We ran PET-OMat-S (machine-learned potential) on NiPtTe10 in No. 12 and found that its Voigt–Reuss–Hill shear modulus is 16.52 GPa, its polycrystalline Young's modulus (Hill) is 40.77 GPa, its highest Γ-point phonon frequency of the simulation cell is 212.8 1/cm, its E_mix (ref. PtTe5 and NiTe5, both P2/m) is 1.759 meV/atom, its isotropic Poisson ratio (VRH) is 0.234 and its polycrystalline longitudinal sound velocity is 2.583 km/s.
When zinc-blende cadmium selenide (-1.5% [110] uniaxial strain) is calculated with PBE0, the atomic volume is 28.8 Å³/atom. Experimentally, unstrained CdSe (P63mc) has a volume of 28.05 Å³/atom (diffraction).
When SrAl4O7 (strontium dialuminate) in No. 15 ((001)-plane biaxial strain: +2%, cell clamped out of plane) is calculated with r2SCAN+D3(BJ), the calculated E_g (direct) is 4.168 eV. Measurements on SrAl4O7 (C2/c) find an optical gap of 5.11 eV (powder, doped with 15% Dy3+, combustion synthesis, UV absorption).
We ran PBEsol on BeZn2CdTe4 in P-42m and found that its electron effective mass m* is 0.13 m_0.
When wurtzite ZnSe in P63mc (-0.5% uniaxial strain along [11-20]) is calculated with PBEsol (remark: without LO-TO splitting), the highest Γ-point phonon frequency is 214 1/cm. Experiment gives unstrained ZnSe (zinc blende, F-43m) a highest zone-centre phonon of 205 cm⁻¹ (powder, 300 K, Raman scattering).
We ran PET-OMat-S (machine-learned potential) on AgMg2Sc in No. 99 and found that its lowest zone-centre optic mode frequency (negative when imaginary) is 119.5 1/cm.
When LuTaO4 (lutetium tantalate) in No. 63 (in the LuVO4 lattice) is calculated with HSE06, the calculated bandgap energy is 5.86 eV.
We ran GAM on CCsFO3Sr in No. 187 (ε_biax = -0.75% in the (11-20) plane) and found that its calculated bandgap energy is 4.13 eV.
We ran r2SCAN+SOC on BaMgSe2 in No. 59 and found that its electron effective mass m* is 0.49 m_0.
When Br6INa in No. 148 is calculated with PBEsol, the Voigt–Reuss–Hill shear modulus is 5.13 GPa, the polycrystalline Young's modulus (Hill) is 13.55 GPa, the c11 is 21.14 GPa, the c12 is 8.26 GPa and the c13 is 8.09 GPa.
We ran r2SCAN on NaLiH4O2BrI in Pm (at 4 GPa) and found that its static ε_r is 7.1.
We ran LDA on Al3GaN4 in No. 8 and found that its calculated E_g (direct) is 3.572 eV. Experimentally, Al0.75Ga0.25N (alloy, wurtzite, P63mc) has a band gap of 5.25 eV (film, 300 K, deep-UV photoluminescence).
When ScGeSbTe4 in R3m (+3% biaxial strain in the (0001) plane) is calculated with rVV10 (remark: without LO-TO splitting), the highest Γ-point phonon frequency is 206 1/cm.
We ran TM on K3P (potassium phosphide) in No. 194 and found that its ΔH_f is -0.24 eV atom⁻¹.
When AlInGa2S4Se2 in P1 is calculated with PBEsol, the atomic volume is 23.3 Å³/atom.
We ran DD-PBE0 on Cs6OSe2 in No. 164 and found that its calculated E_g (direct) is 3.571 eV.